Computed values

GGA-PBEsol gives YTaO4 [P-4m2] a formation energy of -3.2 eV per atom. In experiments on YTaO4 (M' monoclinic, P2/c), the formation enthalpy is -2067 kJ/mol (powder, 298 K, oxide melt solution calorimetry with literature oxide enthalpies).
non-SCC DFTB (tight binding) predicts that wurtzite BN (biaxial ε$_∥$ = +1%, (11$\bar{2}$0) plane) has an energy relative to the unstrained cell of 2.768 meV/atom and a mean in-plane stress, positive in tension of 6.786 GPa.
MACE-MPA-0 (machine-learned potential) gives BiNiSc [F$\bar{4}$3m, No. 216] (lattice parameters set to ScNiSb values) (remark: without LO-TO splitting) a highest zone-center phonon of 249 cm⁻¹.
PET-OMat-S (machine-learned potential) gives Ag5CuSn2 [Pmm2] a volume of 19 Å³ per atom.
PET-MAD-S 1.6 (machine-learned potential) predicts that Si$_3$C$_2$Ge [P3m1, No. 156] (at p = 1.5 GPa) has a volume of 13 Å³ per atom.
PET-OMat-S (machine-learned potential) gives NiCoFe$_2$ [R$\bar{3}$m, No. 166] an elastic constant C44 of 45.36 GPa, a Poisson's ratio (Hill average) of 0.369, a longitudinal speed of sound in a polycrystal of 5.215 km/s, a transverse speed of sound in a polycrystal of 2.377 km/s and an elastic Debye temperature of 356.1 K.
GGA-PBE predicts that AlIn$_3$P$_4$ [P$\bar{4}$3m, No. 215] (+2.4% biaxial (001) strain at constant perpendicular cell length) has a computed band gap of 0.7 eV. Measurements on AlIn3P4 (alloy, P63mc) find a band gap of 2.05 eV (nanostructure, 300 K, cathodoluminescence).
GGA-PBEsol predicts that WTeReO9 [P3m1] has a lattice constant a of 5.357 Å, a lattice constant c of 6.560 Å, a density of 6.535 g/cm³ and a mean distance to the nearest neighbour of 1.885 Å.
GGA-PBE predicts that Mn$_2$Cd$_2$SeTe$_3$ [P3m1, No. 156] has a lattice constant a of 4.156 Å, a lattice constant c of 13.67 Å, a density of 6.465 g/cm³, a mean distance to the nearest neighbour of 2.892 Å, a shortest distance from Mn to its first shell of neighbours of 2.783 Å and a longest distance from Mn to its first shell of neighbours of 3.515 Å.
GFN1-xTB (tight binding) predicts that Mo$_2$WNbS$_8$ [P$\bar{6}$m2, No. 187] (at p = 0.5 GPa) has a volume of 17 Å³ per atom.
GGA-PBEsol predicts that MoWO$_6$ [P4cc, No. 103] (remark: doubtful) has an electron effective mass of 0.24 electron masses.
GLLB-SC gives GeSi2 [Cm] (+1.5% biaxial strain in the (001) plane) a computed band gap of 0.6 eV.
GGA-PBE predicts that AlIn$_3$Sb$_4$ [Amm2, No. 38] has a formation energy of -0.1 eV per atom.
GGA-PBE gives Li$_3$NaH$_4$ [Pmmm, No. 47] (+1.5% biaxial (100) strain at constant perpendicular cell length) a computed band gap of 3.3 eV.
r²SCAN predicts that Cr$_2$MgO$_4$ [I4$_1$/amd, No. 141] has a hole mass (harmonic mean over directions) of 2.218 m_e and a largest spin moment on one atom of 2.834 μB. When it is measured, the ordered moment is 1.94 μB (for Cr, neutron diffraction).
PBE+rVV10L gives Zn$_2$SeTe [P3m1, No. 156] a volume of 26 Å³ per atom.
revTPSS predicts that Mo$_3$ZrN$_4$ [P$\bar{3}$m1, No. 164] has a density of states within about 0.2 eV of the Fermi level of 0.385 states/eV per atom.
GGA-PBEsol predicts that InBSF$_4$ [F$\bar{4}$3m, No. 216] (remark: doubtful) has a density of states within about 0.2 eV of the Fermi level of 0.078 states/eV per atom.
DFT-LDA gives Ruddlesden-Popper HfSr$_2$O$_4$ [I4/mmm, No. 139] (biaxial ε$_∥$ = -0.8%, (100) plane) a computed smallest direct gap of 3.625 eV.
PBE+U predicts that MnCdTe$_2$ [P3m1, No. 156] (remark: not the ground state) has a magnetic moment of 1.2 μB per atom.
GGA-PBE gives GaCuMg$_4$O$_6$ [P2/m, No. 10] (remark: doubtful) a hole mass (harmonic mean over directions) of 2.733 m_e.
CHGNet 0.3.0 (machine-learned potential) gives Sn$_4$Cu [Ccce, No. 68] (ε_[010] = -2%, uniaxial) a volume of 25 Å³ per atom.
rSCAN predicts that ZrTaWC₃ [No. 164] (uniaxial strain ε = -2.4% along [11̄00]) has a density of states within about 0.4 eV of the Fermi level of 0.303 states/eV per atom.
GGA-PBEsol predicts that ScYSi$_2$O$_7$ [C2/m, No. 12] (ordered, space group C2, 67% unlike pairs) has an electron effective mass of 1.94 electron masses.